DFT results

Formula, Space group, Case, Theory, Result, expt.
AgNi, Pm-3m, -, PBEsol, DOS near E_F (about ±0.2 eV) 1.654 states/eV per atom; ⟨v_F⟩ 1.936 10⁵ m/s; spin polarization around the Fermi energy -49.04 %; G_H 33.19 GPa; VRH-averaged elastic modulus E 93.10 GPa; elastic modulus C11 161.2 GPa, -
Si2W, Fddd, -, r2SCAN, DOS near E_F (about ±0.2 eV) 0.255 states/eV per atom, -
Cu7Si, Fm-3m, +1% uniaxial strain along [110], PBEsol, "DOS near E_F (about ±0.2 eV) 0.278 states/eV per atom; E_strained − E_unstrained 0.608 meV atom⁻¹; σ (uniaxial, tension positive) 1.647 GPa", -
PdPtSi, F-43m, -, HSE06, DOS near E_F (about ±0.2 eV) 0.361 states/eV per atom; ⟨v_F⟩ 7.898 10⁵ m/s, -
Hf2TiZrN4, P2/m, -, r2SCAN, DOS near E_F (about ±0.2 eV) 0.359 states/eV per atom, -
Al3Cu2, P-3m1, +3.6% [11-20]/[0001] shear strain, TASK, DOS near E_F (about ±0.2 eV) 0.187 states/eV per atom, -
C5MoSi2W2, P3m1, -, r2SCAN, DOS near E_F (about ±0.2 eV) 0.381 states/eV per atom, -
Nb2Ge3, I4/mmm, -, r2SCAN, DOS near E_F (about ±0.2 eV) 0.470 states/eV per atom; polarization-averaged intraband plasma energy 3.836 eV; intraband plasma frequency ω_p (E ∥ ab) 3.077 eV; Drude plasma frequency for light polarized along c 5.021 eV; ρ × λ (directional average) 18.30 10⁻¹⁶ Ω m²; product of resistivity and electron mean free path in the ab plane 23.96 10⁻¹⁶ Ω m², -
Heusler HfPd2Sn, Fm-3m, -, HSE06, DOS near E_F (about ±0.2 eV) 0.298 states/eV per atom; ⟨v_F⟩ 6.496 10⁵ m/s; G_H 24.22 GPa; VRH-averaged elastic modulus E 69.20 GPa; elastic modulus C11 163.0 GPa; elastic modulus C12 161.1 GPa, -
fcc Ir, Fm-3m, "-2.25% uniaxial strain along [111], other dimensions held", r2SCAN, DOS near E_F (about ±0.2 eV) 0.860 states/eV per atom; ⟨v_F⟩ 8.299 10⁵ m/s; polarization-averaged intraband plasma energy 11.00 eV; intraband plasma frequency ω_p (E ∥ ab) 11.00 eV; Drude plasma frequency for light polarized along c 11.00 eV; ρ × λ (directional average) 3.692 10⁻¹⁶ Ω m², "Ir (Fm-3m): product of resistivity and mean free path = 3.8 10⁻¹⁶ Ω m² (film, 295 K, by Fuchs' model, Fuchs-Sondheimer fit of resistivity against thickness)"
ordered AuGa0.25Al0.75, P4/mmm, fixed Rh4GaAl3 cell, HSE06, DOS near E_F (about ±0.2 eV) 0.260 states/eV per atom, -
AgRh2Ru3, P3m1, -, LDA (VWN), DOS near E_F (about ±0.2 eV) 1.093 states/eV per atom, -
MoPtRhRu, Pmmm, -, r2SCAN, DOS near E_F (about ±0.2 eV) 0.899 states/eV per atom; ⟨v_F⟩ 4.143 10⁵ m/s; polarization-averaged intraband plasma energy 6.083 eV; ρ × λ (directional average) 6.950 10⁻¹⁶ Ω m², -
Ag2InZn, Cmmm, -, BEEF-vdW, DOS near E_F (about ±0.2 eV) 0.297 states/eV per atom; ⟨v_F⟩ 10.45 10⁵ m/s; G_H 10.30 GPa; VRH-averaged elastic modulus E 29.12 GPa; VRH Poisson's ratio 0.414; longitudinal sound speed in the polycrystalline material 2.882 km s⁻¹, -
PdTa, P4/mmm, -, r2SCAN, DOS near E_F (about ±0.2 eV) 0.722 states/eV per atom; ⟨v_F⟩ 5.338 10⁵ m/s, -
Si2Ti2Zr, P4/mbm, -, r2SCAN, DOS near E_F (about ±0.2 eV) 0.738 states/eV per atom, -
Cu2P2Zr, P-3m1, -, r2SCAN, DOS near E_F (about ±0.2 eV) 0.121 states/eV per atom; G_H 68.39 GPa; VRH-averaged elastic modulus E 176.2 GPa; elastic modulus C11 254.1 GPa; elastic modulus C12 83.51 GPa; elastic modulus C13 82.87 GPa, -
Ge2La2ScZr, Immm, under 8 GPa pressure, PBEsol, DOS near E_F (about ±0.2 eV) 1.166 states/eV per atom, -
Ge2Si4Ta2Zr, C222, -, HSE06, DOS near E_F (about ±0.2 eV) 0.167 states/eV per atom, -
C4V3W, P-6m2, -, AM05, DOS near E_F (about ±0.2 eV) 0.908 states/eV per atom, -
AlCHf2, R3m, -, WC, DOS near E_F (about ±0.2 eV) 0.298 states/eV per atom; ⟨v_F⟩ 5.274 10⁵ m/s, -
As4CuZr2, P-4m2, -, r2SCAN+SOC, DOS near E_F (about ±0.2 eV) 0.212 states/eV per atom, -
Ca2InZn2, Immm, -, HSEsol, DOS near E_F (about ±0.2 eV) 0.381 states/eV per atom, -
NO3Y4, Pm-3m, -, OFR2, DOS near E_F (about ±0.2 eV) 0.279 states/eV per atom, -